First-principles data

DFT (r2SCAN) predicts that rutile HfO2 has an average volume per atom of 12.4 Å³/atom. Experiment gives HfO2 (P21/c) a volume of 11.53 Å³/atom (diffraction).
EAM (force field) predicts that 3C-Ag has an average volume per atom of 17.1 Å³/atom. Measurements on Ag (Fm-3m) find a volume of 17.06 Å³/atom (diffraction).
PBE+D3 predicts that tetragonal Zn4Te2SeS in P-42m has an average volume per atom of 24.5 Å³/atom.
DFT (PBEsol) gives monoclinic Ta2AgLiTe6 in C2/m an average volume per atom of 24.7 Å³/atom.
DFT (r2SCAN) predicts that A15 AlNb3 in Pm-3n has an average volume per atom of 17.4 Å³/atom.
DFT (PBEsol) predicts that 3C-SiC in F-43m has an average volume per atom of 10.4 Å³/atom. When it is measured, the volume is 10.35 Å³/atom (diffraction).
DFT (PBEsol) gives cubic Ti in Fm-3m an average volume per atom of 16.6 Å³/atom. As measured, Ti (P63/mmc) has a volume of 17.64 Å³/atom (diffraction).
DFT-LDA predicts that ZrSiTe in P4/nmm has an average volume per atom of 20.4 Å³/atom. Experiment gives it a volume of 21.58 Å³/atom (diffraction).
DFT-LDA gives monoclinic GaAlZn3O6 in Pm an average volume per atom of 10.5 Å³/atom.
revPBE+D3(BJ) gives monoclinic Ga2InAlAs4 in Pm an average volume per atom of 23.8 Å³/atom.
DFT (PBEsol) predicts that β-BiAgSe2 has an average volume per atom of 23.8 Å³/atom. In experiments on it, the volume is 24.77 Å³/atom (diffraction).
DFT (r2SCAN) gives L12 MgAg3 in Pm-3m an average volume per atom of 17.5 Å³/atom. When it is measured, the volume is 17.34 Å³/atom (diffraction).